Crystal	Symmetry	Case	Functional	Result	measured
Y$_{3}$MgAl$_{2}$	#164	-	r²SCAN+rVV10	volume 24.2 Å³ per atom	-
TaWB	P4/mbm	-	r²SCAN, from the optical spectrum	plasma energy of the free electrons 4.16 eV	-
Co$_{13}$Pt$_{3}$	#187	-	r²SCAN+rVV10, with independent particles	film's extinction coefficient k at 365 nm 3.31; film's refractive index n at 365 nm 1.75	-
CaPr$_{2}$Sn$_{2}$	#127	(100) surface	r²SCAN	surface energy 0.96 J/m²	-
eulytine (Bi$_{4}$Si$_{3}$O$_{12}$)	-	-	r²SCAN	volume 14.4 Å³ per atom	volume 14.38 Å³/atom (diffraction)
CuZr$_{4}$S$_{8}$	#216	-	r²SCAN	net magnetic moment 0.00 μB per atom	-
AgMg$_{2}$AlTe$_{4}$	#121	temperature: 300	Boltzmann equation in PET-MAD, on a structure that the potential relaxed and DFT didn't	share of the lattice thermal conductivity that is tunnelling between modes at 300 K by the Boltzmann equation in a learned potential 1.99 %; share of the heat-carrying phonons' scattering that is by four-phonon collisions at 300 K by the Boltzmann equation in a learned potential 21.5 %; free path beyond which half of the heat is carried at 300 K by the Boltzmann equation in a learned potential 111.9 nm; lattice thermal conductivity along a at 300 K by the Boltzmann equation in a learned potential 3.55 W/(m K); lattice thermal conductivity along b at 300 K by the Boltzmann equation in a learned potential 3.55 W/(m K); lattice thermal conductivity along c at 300 K by the Boltzmann equation in a learned potential 3.45 W/(m K)	-
PaZr	#123	-	r²SCAN	shear modulus 37 GPa; Young's modulus 97 GPa	-
W2As3	C2/m	-	r²SCAN	width of the hyperbolic range of photon energy 0.00 eV; chroma C* 0.0; lightness L* 72.1; redness a* 0.00; yellowness b* 0.0; least plasma energy over polarisations 2.12 eV	-
La$_{5}$B$_{2}$N$_{6}$	#12	(010) surface	r²SCAN	work function 2.54 eV	-
L10 MnGa	-	-	r²SCAN+rVV10	net magnetic moment 0.00 μB per atom	-
Sr$_{2}$V$_{3}$O$_{9}$	#9	-	r²SCAN	volume 13.2 Å³ per atom	-
Nb$_{6}$MoRu	#166	spin-orbit: if heavy	r²SCAN	phonon-limited resistivity at 300 K along the best direction in r2SCAN, with any correction for spin-orbit coupling 10.30 μΩ cm; ratio of the highest to the lowest resistivity by direction in r2SCAN, with any correction for spin-orbit coupling 1.03; phonon-limited resistivity at 77 K by Ziman's formula in r2SCAN, with any correction for spin-orbit coupling 1.37 μΩ cm; rise of the phonon-limited resistivity with temperature at 300 K in r2SCAN, with any correction for spin-orbit coupling 0.371 % per K; Drude lifetime of the electrons at 300 K in r2SCAN, with any correction for spin-orbit coupling 9.7 fs; plasma energy in r2SCAN 6.91 eV	-
Mg$_{2}$NiZn$_{3}$	#166	-	r²SCAN	net magnetic moment 0.00 μB per atom	-
HfZr$_{3}$O$_{8}$	#121	-	DD-r²SCANH with spin-orbit coupling	calculated band gap 6.54 eV	-
Sm$_{3}$Hg$_{8}$	#166	-	r²SCAN+rVV10, from the optical spectrum	plasma energy of the free electrons 3.51 eV	-
As$_{2}$Te$_{2}$S	#166	-	an independent-particle absorption spectrum (r²SCAN+rVV10, shifted to G0W0's gap)	long-wave birefringence by independent particles 0.910; spread of the onset of absorption between polarisations 0.02 eV; long-wave refractive index by independent particles 5.46; electronic permittivity by independent particles 29.83; limiting solar efficiency of a film 100 nm thick 23.3 %; calculated height of the onset of absorption above the band gap 0.18 eV	-
AgCrF$_{4}$	#14	-	r²SCAN	net magnetic moment 0.00 μB per atom	-
Fe$_{8}$Si	#139	(211) surface	r²SCAN	surface energy 2.34 J/m²	-
La5Pt2Al3	Cmcm	-	phonons alone in r²SCAN, at 300 K	mean free path of electrons at 300 K in r2SCAN 1.7 nm	-
tetragonal Na3PS4	P-421c	(101) surface	r²SCAN	ionization potential 4.53 eV	-
AsS2	P21	-	AMSET (on r²SCAN's bands)	mobility of electrons in the photodiode 40.1 cm²/(V s); mobility of holes in the photodiode 26.3 cm²/(V s)	-
SiTeS	#12	-	r²SCAN+rVV10	calculated Kane energy of the transition across the least direct gap 0.12 eV	-
X2-Sc2SiO5	C2/c	(10-1) surface	r²SCAN	surface energy 1.01 J/m²	-